{"compound": "LaPd", "space_group": "Cmcm", "method": "PET-OMAD-S (machine-learned potential)", "remark": "doubtful: it relaxed to a cell whose proportions differ from the given one's by over 8%", "shear modulus (Hill average) [GPa]": 9.41, "Young's modulus (Hill average) [GPa]": 26.89, "Poisson's ratio (Hill average)": 0.429, "longitudinal speed of sound in a polycrystal [km/s]": 3.022, "transverse speed of sound in a polycrystal [km/s]": 1.067, "elastic Debye temperature [K]": 124.0}
{"compound": "RuSiV", "space_group": "F4̄3m", "method": "PET-OMAD-S (machine-learned potential)", "shear modulus (Hill average) [GPa]": 39.07, "Young's modulus (Hill average) [GPa]": 110.1, "elastic constant C11 [GPa]": 242.0, "elastic constant C12 [GPa]": 181.3, "elastic constant C44 [GPa]": 46.26, "Poisson's ratio (Hill average)": 0.409}
{"compound": "N₂TaV", "space_group": "P6̄m2", "method": "SevenNet-l3i5 (machine-learned potential)", "shear modulus (Hill average) [GPa]": 92.79, "Young's modulus (Hill average) [GPa]": 254.8, "elastic constant C11 [GPa]": 463.0, "elastic constant C12 [GPa]": 264.2, "elastic constant C13 [GPa]": 247.9, "elastic constant C33 [GPa]": 574.2}
{"compound": "damiaoite (In₂Pt)", "method": "PET-OMAD-S (machine-learned potential)", "shear modulus (Hill average) [GPa]": 26.67, "Young's modulus (Hill average) [GPa]": 73.39, "elastic constant C11 [GPa]": 131.5, "elastic constant C12 [GPa]": 82.12, "elastic constant C44 [GPa]": 28.08, "Poisson's ratio (Hill average)": 0.376}
{"compound": "Al₂AsInP₂", "space_group": "P3m1", "method": "PET-OMAD-S (machine-learned potential)", "shear modulus (Hill average) [GPa]": 33.76, "Young's modulus (Hill average) [GPa]": 87.50, "elastic constant C11 [GPa]": 120.8, "elastic constant C12 [GPa]": 49.30, "elastic constant C13 [GPa]": 40.94, "elastic constant C33 [GPa]": 139.7}
{"compound": "YRh3C", "space_group": "Pm-3m", "method": "PBEsol", "shear modulus (Hill average) [GPa]": 88.37, "Young's modulus (Hill average) [GPa]": 234.0, "elastic constant C11 [GPa]": 349.0, "elastic constant C12 [GPa]": 158.0, "elastic constant C44 [GPa]": 83.91, "Poisson's ratio (Hill average)": 0.324}
{"compound": "NaPZn", "space_group": "P4/nmm", "method": "PET-OMAD-S (machine-learned potential)", "shear modulus (Hill average) [GPa]": 27.06, "Young's modulus (Hill average) [GPa]": 67.86, "elastic constant C11 [GPa]": 105.5, "elastic constant C12 [GPa]": 21.93, "elastic constant C13 [GPa]": 23.27, "elastic constant C33 [GPa]": 71.87}
{"compound": "Mg₃PbSe₄", "space_group": "Pm3̄m", "method": "PET-OMAD-S (machine-learned potential)", "shear modulus (Hill average) [GPa]": 32.68, "Young's modulus (Hill average) [GPa]": 81.61, "highest zone-centre vibration of the computed cell [cm⁻¹]": 167.3, "energy of mixing from PbSe and MgSe in the Fm-3m structure [meV/atom]": 99.54, "Poisson's ratio (Hill average)": 0.248, "longitudinal speed of sound in a polycrystal [km/s]": 4.244}
{"compound": "body-centered tetragonal indium", "system": "at a pressure of 4 GPa", "method": "PET-OMAD-S (machine-learned potential)", "remark": "doubtful: it relaxed to a cell whose proportions differ from the given one's by over 8%", "shear modulus (Hill average) [GPa]": 8.46, "Young's modulus (Hill average) [GPa]": 24.25, "elastic constant C11 [GPa]": 79.01, "elastic constant C12 [GPa]": 42.11, "elastic constant C13 [GPa]": 58.27, "elastic constant C33 [GPa]": 64.52, "experimental value": "In (A6, I4/mmm) at ambient pressure: shear modulus 3.68 GPa; In (I4/mmm) at ambient pressure: C11 44.5 GPa (single crystal, 293 K), C12 39.5 GPa (single crystal, 293 K); In (bct, I4/mmm) at ambient pressure: C33 45.15 GPa (single crystal, 300 K); In (body-centred tetragonal, I4/mmm) at ambient pressure: Young's modulus 10.6 GPa (293 K); In (tetragonal, I4/mmm) at ambient pressure: C13 41.2 GPa (single crystal)"}
{"compound": "GaBAs2", "space_group": "P-4m2", "system": "-3.6% uniaxial strain along [110]", "method": "PBEsol", "shear modulus (Hill average) [GPa]": 65.44, "Young's modulus (Hill average) [GPa]": 161.8, "energy relative to the unstrained cell [meV/atom]": 8.914, "uniaxial stress, positive in tension [GPa]": -4.170, "Poisson's ratio (Hill average)": 0.236, "longitudinal speed of sound in a polycrystal [km/s]": 5.901}
{"compound": "antifluorite Rb2Se", "space_group": "Fm-3m", "system": "at 2 GPa", "method": "PBEsol", "shear modulus (Hill average) [GPa]": 6.72, "Young's modulus (Hill average) [GPa]": 18.43, "elastic constant C11 [GPa]": 34.45, "elastic constant C12 [GPa]": 18.71, "elastic constant C44 [GPa]": 6.04}
{"compound": "HgTe₄Zn₃", "space_group": "P4̄3m", "method": "PBEsol", "shear modulus (Hill average) [GPa]": 20.40, "Young's modulus (Hill average) [GPa]": 53.60, "highest zone-centre vibration of the computed cell [cm⁻¹]": 176.3, "energy of mixing from ZnTe and HgTe in the F-43m structure [meV/atom]": 10.11, "Poisson's ratio (Hill average)": 0.314, "longitudinal speed of sound in a polycrystal [km/s]": 3.430}
{"compound": "LaRu2P2", "space_group": "I4/mmm", "method": "PET-OMAD-S (machine-learned potential)", "shear modulus (Hill average) [GPa]": 64.71, "Young's modulus (Hill average) [GPa]": 162.2, "elastic constant C11 [GPa]": 287.4, "elastic constant C12 [GPa]": 114.6, "elastic constant C13 [GPa]": 58.05, "elastic constant C33 [GPa]": 103.6}
{"compound": "α-caesium bifluoride", "space_group": "I4/mcm", "method": "PBEsol", "shear modulus (Hill average) [GPa]": 8.36, "Young's modulus (Hill average) [GPa]": 22.25, "elastic constant C11 [GPa]": 30.95, "elastic constant C12 [GPa]": 19.25, "elastic constant C13 [GPa]": 14.03}
{"compound": "NbTaW₂", "space_group": "Cmm2", "method": "PET-OMat-S (machine-learned potential)", "shear modulus (Hill average) [GPa]": 71.05, "Young's modulus (Hill average) [GPa]": 193.2, "Poisson's ratio (Hill average)": 0.359, "longitudinal speed of sound in a polycrystal [km/s]": 4.564, "transverse speed of sound in a polycrystal [km/s]": 2.138, "elastic Debye temperature [K]": 277.9}
{"compound": "L12 Pt3Pb", "space_group": "Pm-3m", "method": "PET-OMAD-S (machine-learned potential)", "shear modulus (Hill average) [GPa]": 46.85, "Young's modulus (Hill average) [GPa]": 129.7, "elastic constant C11 [GPa]": 233.6, "elastic constant C12 [GPa]": 162.1, "elastic constant C44 [GPa]": 56.17, "Poisson's ratio (Hill average)": 0.384}
{"compound": "gallium antimonide", "system": "uniaxial strain ε = +1.5% along [111]", "method": "PBEsol", "shear modulus (Hill average) [GPa]": 30.48, "Young's modulus (Hill average) [GPa]": 75.71, "energy relative to the unstrained cell [meV/atom]": 1.604, "uniaxial stress, positive in tension [GPa]": 1.341, "Poisson's ratio (Hill average)": 0.242, "longitudinal speed of sound in a polycrystal [km/s]": 4.024, "experimental value": "unstrained GaSb (F-43m): shear modulus 34.2 GPa (isotropic average of measured elastic constants), Young's modulus 85 GPa (polycrystal, 298 K), Poisson's ratio 0.248 (isotropic average of measured elastic constants), longitudinal speed of sound 4.26 km/s (298 K)"}
{"compound": "wurtzite magnesium selenide", "method": "PBEsol", "shear modulus (Hill average) [GPa]": 14.47, "Young's modulus (Hill average) [GPa]": 39.42, "elastic constant C11 [GPa]": 68.88, "elastic constant C12 [GPa]": 40.81, "elastic constant C13 [GPa]": 35.48}
{"compound": "defect chalcopyrite zinc gallium selenide", "method": "PBEsol", "shear modulus (Hill average) [GPa]": 26.30, "Young's modulus (Hill average) [GPa]": 65.50, "elastic constant C11 [GPa]": 63.49, "elastic constant C12 [GPa]": 30.02, "elastic constant C13 [GPa]": 33.05, "elastic constant C33 [GPa]": 67.12}
{"compound": "AsBGaN", "space_group": "P6̄m2", "system": "-1% (0001) biaxial strain", "method": "PBE+D3(BJ)", "shear modulus (Hill average) [GPa]": 41.09, "Young's modulus (Hill average) [GPa]": 105.6, "elastic constant C11 [GPa]": 417.4, "elastic constant C12 [GPa]": 167.8, "elastic constant C13 [GPa]": 4.62, "elastic constant C33 [GPa]": 30.64}
{"compound": "MoTi", "space_group": "Pm3̄m", "method": "EAM (force field)", "shear modulus (Hill average) [GPa]": 85.55, "Young's modulus (Hill average) [GPa]": 221.2, "elastic constant C11 [GPa]": 265.4, "elastic constant C12 [GPa]": 134.1, "elastic constant C44 [GPa]": 102.1, "Poisson's ratio (Hill average)": 0.293}
{"compound": "antifluorite sodium telluride", "system": "uniaxial strain ε = +0.8% along [110]", "method": "PBEsol", "shear modulus (Hill average) [GPa]": 11.65, "Young's modulus (Hill average) [GPa]": 29.33, "energy relative to the unstrained cell [meV/atom]": 0.134, "uniaxial stress, positive in tension [GPa]": 0.245, "Poisson's ratio (Hill average)": 0.259}
{"compound": "Ga₃NP₂", "space_group": "P3m1", "method": "PET-OMAD-S (machine-learned potential)", "shear modulus (Hill average) [GPa]": 48.77, "Young's modulus (Hill average) [GPa]": 125.2, "elastic constant C11 [GPa]": 160.6, "elastic constant C12 [GPa]": 61.43, "elastic constant C13 [GPa]": 55.19, "elastic constant C33 [GPa]": 203.7}
{"compound": "BeSO4", "space_group": "I-4", "system": "-1% biaxial strain in the (001) plane", "method": "PBEsol", "shear modulus (Hill average) [GPa]": 33.90, "Young's modulus (Hill average) [GPa]": 76.16, "elastic constant C11 [GPa]": 81.85, "elastic constant C12 [GPa]": -20.26, "elastic constant C13 [GPa]": 27.33}